PBE+D3(BJ) run on B2NP in P-6m2 finished: atomic volume = 12.1 A^3/atom
DFT (PBEsol) run on MnNiSe2 in P-3m1, no. 164, at p = 2.5 GPa finished: atomic volume = 15.3 A^3/atom
r2SCAN meta-GGA run on magnesium sulfide in P6_3mc, no. 186 finished: atomic volume = 22.6 A^3/atom; vs experiment: MgS (Fm-3m): volume = 17.61 Å³/atom (diffraction)
GFN1-xTB (tight binding) run on NbPtSe4 in P2/m finished: atomic volume = 18.2 A^3/atom
DFT (PBE) run on In2Al in I4/mmm, no. 139 finished: atomic volume = 24.0 A^3/atom
PBE+D3(BJ) run on Tl2SbBi in P4/mmm, no. 123 finished: atomic volume = 29.7 A^3/atom
rev-vdW-DF2 run on ordered CdTe0.5S0.5 in P4/mmm, no. 123 finished: atomic volume = 24.9 A^3/atom
MACE-MPA-0 (machine-learned potential) run on silver telluride in Cmce, no. 64 finished: atomic volume = 24.6 A^3/atom; vs experiment: Ag2Te (P21/c): volume = 22.61 Å³/atom (diffraction)
DFT (PBE) run on Nb2Co3Ga in P63/mmc finished: atomic volume = 13.4 A^3/atom
rVV10 run on h-boron nitride in P6_3/mmc, no. 194, under uniaxial strain of +1.5% in the [1-100] direction finished: atomic volume = 9.3 A^3/atom; vs experiment: unstrained BN (P63/mmc): volume = 9.04 Å³/atom (diffraction)
RPBE run on alpha-Sn in Fd-3m, at 6 GPa finished: atomic volume = 33.3 A^3/atom; vs experiment: Sn (Fd-3m) at ambient pressure: volume = 34.19 Å³/atom (diffraction)
MACE-MPA-0 (machine-learned potential) run on CdHgSTe in P3m1, no. 156, under uniaxial strain of +1.2% in the [0001] direction finished: atomic volume = 31.8 A^3/atom